Within r²SCAN, a two-dimensional (2D) nanosheet of ordered Zr$_{0.5}$Ti$_{0.5}$SSe (Pm, monoclinic) (1 monolayer) (remark: doubtful: it includes the strain energy of another functional's geometry) is found to have a formation energy from the elements of -1.50 eV atom⁻¹.
Within PBEsol, a sheet of WMoTe4 (C2/m) (2 layers) is found to have an E$_{vac}$ − E$_{CBM}$ of 3.72 eV.
Within PBEsol, the (010) surface of Na$_2$CdSnSe$_4$ (C2/m, monoclinic) (slab thickness = 6.0 Å) is found to have an E$_{vac}$ − E$_{CBM}$ of 3.83 eV.
Al$_{\mathrm{B}}$ in a sheet of BN (site fraction 1/16) was studied in PBE (remark: doubtful), where its E$_{vac}$ − E$_{CBM}$ equals 2.03 eV.
Within rev-vdW-DF2, Fe$_{\mathrm{Mo}}$ (next to 5 S and 1 Se) in ordered W$_{0.5}$Mo$_{0.5}$S$_{1.5}$Se$_{0.5}$ (Cm, monoclinic) (site fraction 1/4) is found to have a substitution energy E$_{sub}$ of 2.71 eV.
The (110) surface of B3 ZnO (slab thickness = 4.8 Å) was studied in HSE06@PBE, where its E$_{vac}$ − E$_{CBM}$ equals 4.19 eV. As measured, ZnO (hexagonal, P63mc) has an electron affinity of 4.57 eV.
A Zn-on-B substitution in tetragonal lithium metaborate (12.5% Zn) was studied in PBEsol, where its calculated largest gap near E$_F$ equals 6.138 eV and its calculated energy gap between occupied and unoccupied states equals 0.135 eV. Experimentally, undoped LiBO2 (P21/c) has an optical gap of 7.56 eV (vacuum-UV transmission cutoff).
Cl$_{\mathrm{Se}}$ (next to 3 Ta) in TaMoSe$_4$ (P$\bar{6}$m2, hexagonal) (site fraction 1/16) was studied in optB86b-vdW (remark: doubtful: it includes the strain energy of another functional's geometry), where its substitution energy E$_{sub}$ equals -1.11 eV.
Neutral Ti$_{\mathrm{Te}}$ (next to 3 Ti) in ordered Hf$_{0.5}$Ti$_{0.5}$SeTe (P3m1, trigonal) (24-atom host supercell, chemical potentials taken from the elemental phases) was studied in LDA (remark: doubtful: it includes the strain energy of another functional's geometry), where its energy of formation equals 3.12 eV.
Within PET-OMAD-S (machine-learned potential), ordered Cd$_{0.5}$Zn$_{0.5}$Te$_{0.25}$Se$_{0.75}$ (R3m, rhombohedral) is found to have an elastic constant C$_{44}$ of 16.36 GPa, a highest Γ-point phonon frequency of the simulation cell of 226.5 cm⁻¹, a Voigt-Reuss-Hill Poisson ratio ν$_{VRH}$ of 0.340, a polycrystalline longitudinal elastic wave velocity v$_l$ of 3.713 km s⁻¹, a v$_t$ (polycrystal) of 1.830 km s⁻¹ and a Θ$_D$ (elastic) of 204.9 K.
InAl$_2$As$_2$Sb (P3m1, trigonal) was studied in PBEsol, where its elastic constant C$_{33}$ equals 114.5 GPa, its elastic constant C$_{44}$ equals 25.18 GPa, its Voigt-Reuss-Hill Poisson ratio ν$_{VRH}$ equals 0.293 and its theoretical Vickers hardness (H$_v$, empirical model) equals 4.168 GPa.
TiNbRu$_2$ (P4/mmm, tetragonal) was studied in PBE (remark: doubtful: it includes the strain energy of another functional's geometry), where its formation energy from the elements equals -0.46 eV atom⁻¹.
Neutral O$_{\mathrm{i}}$ in FeNi (R$\bar{3}$m, rhombohedral) (32-site supercell) was studied in PBEsol, where its N(E) within ~0.4 eV of E$_F$ equals 1.110 states/eV per atom and its spin polarisation of the electronic states near the Fermi level equals -34.30 %.
Neutral Vac$_{\mathrm{C}}$ in Ge$_5$C (P3m1, trigonal) (24-atom supercell, Ge-rich conditions) was studied in PBEsol, where its energy of formation equals 0.52 eV.
Within r²SCAN, neutral Vac$_{\mathrm{Nb}}$ (5-fold site) in a sheet of Nb$_2$O$_5$ (28-site supercell) is found to have a net spin magnetisation per cell of 3 μ_B and a max. atomic spin moment m$_s$ of 0.749 μ_B.
Within PBEsol, the (110) surface of thorite (ThSiO$_4$) (slab thickness = 5.0 Å) is found to have an E$_{vac}$ − E$_{CBM}$ of 2.99 eV.
CoPdNi2 (C2/m) was studied in PBE, where its lattice parameter a equals 8.483 Å, its b-axis length equals 2.602 Å, its unit cell dimension c equals 4.484 Å, its crystal density equals 9.649 g/cm³, its mean nearest-neighbour distance equals 2.515 Å and its β angle of the conventional unit cell equals 100.5 deg.
Within PBE, Ba$_{\mathrm{Lu}}$ in LuYO$_3$ (P3m1, trigonal) (1-in-6 doping, with +1% equibiaxial strain parallel to (0001)) is found to have a net spin magnetisation per cell of 0.920 μ_B and a max. atomic spin moment m$_s$ of 0.118 μ_B.
A neutral Ge vacancy in Mg2GeSiO6 (R3) (40-atom cell) was studied in PBE+D3(BJ), where its net spin magnetisation per cell equals 3.999 μ_B and its max. atomic spin moment m$_s$ equals 0.472 μ_B.
The (110) surface of B2 PtAl (slab thickness = 4.3 Å) was studied in MEAM (force field), where its surface energy σ equals 1.71 J m-2.
Within PBE, the (010) surface of YSc2In2N5 (Imm2) (6.9 Å film) is found to have an E$_{vac}$ − E$_{VBM}$ of 3.70 eV.
Within PBEsol, Ga5P2As2Sb (Cm) is found to have a formation energy from the elements of -0.29 eV atom⁻¹.
Within r²SCAN, Zn$_{\mathrm{Al}}$ (6-fold site) in MgAl$_2$O$_4$ (Imma, orthorhombic) (site fraction 1/8) is found to have a substitution energy E$_{sub}$ of 6.15 eV.
Within r²SCAN, ordered Hf$_{0.5}$Zr$_{0.5}$SSe (Cm, monoclinic) is found to have a directionally averaged hole effective mass (harmonic mean) of 0.336 mₑ.
The (11-20) surface of SiGe (R-3m) (5.9 Å film, hydrogen-capped) was studied in HSE06@PBE, where its calculated lowest direct band-gap energy E$_{dir}$ equals 2.129 eV.
YScGa$_4$N$_6$ (Cm, monoclinic) was studied in PBEsol, where its lattice parameter a equals 5.805 Å, its b-axis length equals 10.08 Å, its unit cell dimension c equals 5.198 Å and its β angle of the conventional unit cell equals 90.15 deg.
The (110) surface of cubic GaN (slab thickness = 7.9 Å) was studied in PET-OMat-S (machine-learned potential), where its surface energy σ equals 1.75 J m-2.
The (11$\bar{2}$0) surface of ordered In$_{0.5}$Ga$_{0.5}$Sb (P3m1, trigonal) (slab thickness = 4.5 Å) was studied in HSE06+D3(BJ), where its E$_{vac}$ − E$_{VBM}$ equals 5.47 eV.
Mg$_4$Zn$_2$CdO$_7$ (C2/m, monoclinic) was studied in r²SCAN, where its CBM effective mass equals 0.29 mₑ.
The (100) surface of SnGeO4 (P-421m) (4.7 Å film) was studied in PBE, where its E$_{vac}$ − E$_{VBM}$ equals 8.34 eV.
Within MS2, TaWTe$_4$ (P$\bar{6}$m2, hexagonal) (remark: doubtful: it includes the strain energy of another functional's geometry) is found to have a formation energy from the elements of -0.22 eV atom⁻¹.
Within PBEsol, the (11-20) surface of CrMo3C2N2 (P-6m2) (5.6 Å film) (remark: doubtful) is found to have a surface energy σ of 3.04 J m-2.